Simulation summary

HgI2Br (P1)
functional: r2SCAN+D3(BJ)
theoretical band gap: 2.03 eV

silver tin lead bromide Ag2SnPbBr6 (Cm), ε_biax = +2% in the (001) plane
functional: B1WC
theoretical band gap: 3.59 eV

SbTe (I4/mmm)
functional: HSEsol
theoretical band gap: 0.00 eV

Sb3PS2Se4 (Cm)
functional: HSE06+D3(BJ)
theoretical band gap: 0.91 eV

indium gallium phosphide InGa6P7 (R3m)
functional: r2SCAN+rVV10
theoretical band gap: 1.48 eV

Sb3AlSe2S2Te2 (Cm)
functional: TASK
theoretical band gap: 1.22 eV

strontium magnesium oxide Sr2Mg3O5 (Immm), uniaxially strained by +1.6% along [001]
functional: r²SCAN
theoretical band gap: 2.42 eV

zirconium nitride Zr2N (Pnnm)
functional: PBEsol
theoretical band gap: 0.00 eV

Ba2SrNSb (P4/mmm)
functional: r²SCAN
theoretical band gap: 0.00 eV

fluorite-type lanthanum dihydride (Fm-3m), ε_biax = +2% in the (110) plane
functional: r2SCAN+D4
theoretical band gap: 0.00 eV
experiment: unstrained LaH2 (Fm-3m): band gap = 0 eV (metallic, no gap)

Zr3Ir2AgAl3 intermetallic (P-62m)
functional: PBEsol
theoretical band gap: 0.00 eV

RbAlC2O6 (R-3)
functional: HSE06
theoretical band gap: 6.76 eV

HfSiO4 (P63mc), on the lattice of TiSiO4
functional: evGW0@r2SCAN
theoretical band gap: 7.59 eV
experiment: unstrained HfSiO4 (amorphous): band gap = 6.0 eV

wurtzite-derived beryllium silicon nitride
functional: DD-RSH-CAM
theoretical band gap: 7.62 eV

tungsten(IV) selenide (P6_3mc)
functional: LDA (VWN)
theoretical band gap: 1.00 eV
experiment: WSe2 (2H, P63/mmc): band gap = 1.2 eV (bulk, indirect)

ordered Cs0.5Li0.5I (P4/nmm), uniaxially strained by -1.5% along [001]
functional: M06
theoretical band gap: 5.03 eV

Y2Cu3Zn intermetallic (R-3m), in the Y2Ir3Zn lattice
functional: vdW-DF-cx
theoretical band gap: 0.00 eV

scandium gallium aluminum nitride Sc2GaAlN4 (P2/m), uniaxially strained by +2% along [100]
functional: B3PW91
remark: doubtful: the step to a band edge, which was taken from another method's bands, may not hold here
theoretical band gap: 2.69 eV

CSi3 (P-6m2), ε_biax = +0.75% in the (0001) plane
functional: r²SCAN
theoretical band gap: 0.00 eV

barium calcium sulfide BaCa2S3 (Immm)
functional: SOGGA
theoretical band gap: 2.00 eV

cesium potassium lutetium chloride Cs2KLuCl6 (Fm-3m)
functional: HSE06
theoretical band gap: 6.47 eV

magnesium cadmium zinc selenide MgCdZn2Se4 (P3m1)
functional: r2SCAN+D3(BJ)
theoretical band gap: 1.58 eV

TiSiC2 (P-4m2), P = 4.5 GPa
functional: r2SCANh
theoretical band gap: 1.50 eV

calcium cobalt silicide CaCo2Si2 (I4/mmm), in the CaAg2Si2 lattice
functional: PBEsol+SOC
theoretical band gap: 0.00 eV